First-principles data

crystal; space group; system; observed; method; remark; result
Tl4Ta2S11; No. 2; on the r2SCAN+rVV10 structure; -; HSE06 hybrid DFT; -; calculated band gap 2.15 eV
scheelite-type ZrGeO4; -; -; volume 10.41 Å³/atom (diffraction); optB88-vdW; -; volume 10.7 Å³/atom
GdCd4O(BO3)3; No. 8; on the r2SCAN structure; -; r2SCAN with independent particles and HSE06's gap, where absorption reaches 1 per μm; by direct transitions alone, 1.03 eV above the indirect gap; calculated optical gap 4.74 eV
Cs2ZnSn3Se8; P212121; -; -; r2SCAN+rVV10, corrected for spin-orbit coupling; -; formation energy -0.80 eV/atom
SmScO3; Pnma; -; volume 12.70 Å³/atom (diffraction); vdW-DF2; -; volume 13.5 Å³/atom
InF3; No. 167; -; a = 5.419, c = 14.43 Å (VF3 type); HSE06 hybrid DFT; -; "lattice constant a 5.622 Å; lattice constant c 14.381 Å"
Pd2ZrIn; No. 225; -; -; DFT (PBE); -; formation energy -0.70 eV/atom
LaCuOTe; No. 129; -; -; revPBE+D3; -; volume 19.4 Å³/atom
TaPt3; No. 11; -; -; DFT (PBE); -; formation energy -0.72 eV/atom
CsYCdSe3; No. 63; -; -; DFT (PBEsol); -; formation energy -1.38 eV/atom
δ-TaN; Fm-3m; -; a = 4.33 Å (cubic); HSE06 hybrid DFT; -; lattice constant a 4.374 Å
KInSe2; No. 15; on the r2SCAN+rVV10 structure; KInSe2 (C2/c): band gap 2.71 eV (film, UV/visible spectroscopy); an optimally tuned hybrid with spin-orbit coupling; -; calculated least direct gap 3.18 eV